Simulation summary

According to r2SCAN, rhombohedral Mg3GeN3 [R-3] has a calculated smallest direct gap of 2.688 eV.
According to PET-OMat-S (machine-learned potential), trigonal Hf3TaCN3 [P3m1] has a bulk modulus of 252 GPa.
At the HISS level, monoclinic ordered Hf0.5Ti0.5Se2 [C2/m] shows a calculated band gap of 0.80 eV.
According to MACE-MPA-0 (machine-learned potential), tetragonal Sr2ScBiO6 [I4/m] has a lowest optical phonon at the zone centre (negative if imaginary) of -90.81 cm⁻¹.
At the HSE06 level, rhombohedral BaVF6 [R-3m] shows a calculated band gap of 3.25 eV.
At the r2SCAN level, hexagonal Cd2MnO3 [P63mc] (remark: not the ground state; without LO-TO splitting) shows a top optical phonon of 490 cm⁻¹.
According to r2SCAN, α-V2O5 [Pmmn] has a volume of 12.7 Å³ per atom. Experiment gives it a volume of 12.91 Å³/atom (diffraction).
At the PBEsol level, tetragonal Zr2VSi2 [P4/mbm] (remark: without LO-TO splitting) shows a top optical phonon of 450 cm⁻¹.
According to AM05, hexagonal Mg3Cu2Ag3 [P-62m] (in the Mg3Pd2Ag3 lattice) has a calculated band gap of 0.00 eV.
At the r2SCAN level, trigonal ordered Mg0.5Hg0.5Te [P3m1] (at 1 GPa) (remark: without LO-TO splitting) shows a top optical phonon of 252 cm⁻¹.
According to BLYP, Li3PTeSe3 [Cm] (+1.5% biaxial strain in the (100) plane, other dimensions held) has a calculated band gap of 1.35 eV.
According to PBEsol, tetragonal CaLa2Pd3 [P4/mmm] has a density of states within about 0.4 eV of the Fermi level of 0.618 states/eV per atom.
At the PBEsol level, orthorhombic Hf2Nb2C3N [Pmmm] shows a volume of 11.5 Å³ per atom.
According to r²SCAN+D4, monoclinic ordered Cs0.4Rb0.6H [C2/m] (remark: doubtful) has a mean electron mass of 0.54 electron masses.
At the r2SCAN level, orthorhombic MgVO3 [Cmcm] shows a mean electron mass of 2.34 electron masses.
At the SevenNet-0 (machine-learned potential) level, orthorhombic CaLaNiCu [Amm2] shows a shear modulus (Hill average) of 11.57 GPa, a Young's modulus (Hill average) of 32.24 GPa, a Poisson's ratio (Hill average) of 0.394, a longitudinal speed of sound in a polycrystal of 3.493 km/s, a transverse speed of sound in a polycrystal of 1.464 km/s and an elastic Debye temperature of 172.9 K.